According to PBEsol, HfMoSn2S8 (space group C2/m) (+1.6% biaxial strain in the (001) plane) has a calculated electronic band gap of 0.00 eV.
According to RPA@r2SCAN, TiRhAgAl (space group I-4m2, tetragonal) has a ΔEf of -0.33 eV per atom.
According to PBEsol, ramsdellite TiO2 (space group Pnma) (+1.5% uniaxial strain along [010]) has a V/N of 11.4 Å^3/atom. In experiments on unstrained TiO2 (Pnma), the volume is 11.43 Å³/atom (diffraction).
At the BEEF-vdW level, Sc4AgZn2Al (space group C2/m, monoclinic) (R-3m-type ordering) shows a density of states N(E) averaged over approximately EF ± 0.4 eV of 0.857 states/eV per atom.
At the r2SCAN level, La2Y2In2O (space group I4/mmm, tetragonal) shows a ΔEf of -1.39 eV per atom.
At the vdW-DF-cx level, CsSnBiBr6 (space group P312, trigonal) shows an electron band mass of 0.72 m_e.
According to r2SCAN, ordered Mn3Al0.5Ga0.5 (space group P-4m2, tetragonal) (lattice parameters set to V6AlGa values) has a calculated electronic band gap of 0.00 eV.
According to AM05, Ti3PbO (space group Pm-3m, cubic) (lattice parameters set to Ti3SnO values) has a net magnetic moment μ of 0.37 μ_B/atom.
At the PBEsol level, Ni4In3Sn2Sb (space group P3m1, trigonal) ((0001)-plane biaxial strain: -3.6%) shows a density of states N(E) averaged over approximately EF ± 0.2 eV of 0.356 states/eV per atom, a strain-induced change in total energy of 23.13 meV per atom and a ⟨σ∥⟩ (tension positive) of -5.755 GPa.
According to PBEsol, NaHCl2 (space group Pnnm, orthorhombic) (under uniaxial strain of +3% in the [010] direction) has a mh* (harmonic average over directions) of 1.317 m_e, a strain-induced change in total energy of 1.024 meV per atom and a uniaxial normal stress (compression negative) of 0.575 GPa.
At the PBEsol level, Lu6TeO12 (space group R-3, rhombohedral) shows a calculated minimum direct energy gap of 2.572 eV.
According to PET-OMat-S (machine-learned potential), Mg4PtPdGe2 (space group P-6m2, hexagonal) has a Voigt–Reuss–Hill shear modulus of 43.64 GPa, a VRH-averaged elastic modulus E of 111.2 GPa, an elastic stiffness coefficient c11 of 165.6 GPa, an elastic stiffness coefficient c12 of 84.98 GPa, an elastic stiffness coefficient c13 of 32.38 GPa and an elastic stiffness coefficient c33 of 128.8 GPa.
According to r2SCAN+rVV10, Ge3Te4 (space group R-3m, rhombohedral) (pressurized to 2 GPa) has a length of lattice vector a of 3.958 Å, a lattice parameter c of 40.54 Å, a density ρ of 6.596 g/cm3, a nearest-neighbor distance averaged over all atoms of 2.801 Å, a smallest first-neighbour distance of germanium of 2.756 Å and a largest Ge–ligand distance in the first coordination shell of 3.025 Å.
At the HISS level, C13H10N4O5 (space group C2, monoclinic) (remark: doubtful) shows a mh* (harmonic average over directions) of 3.408 m_e.
At the HSE06 level, CdMnSSe (space group Pmm2, orthorhombic) (magnetic moments reversed on every other (110) plane) shows a calculated electronic band gap of 2.34 eV.
According to r2SCAN, Ti3Pd5 (space group P4/mmm, tetragonal) (+2.4% strain along [100], no Poisson relaxation) has a nearest-neighbor distance averaged over all atoms of 2.680 Å, a smallest first-neighbour distance of palladium of 2.630 Å and a largest Pd–ligand distance in the first coordination shell of 3.353 Å.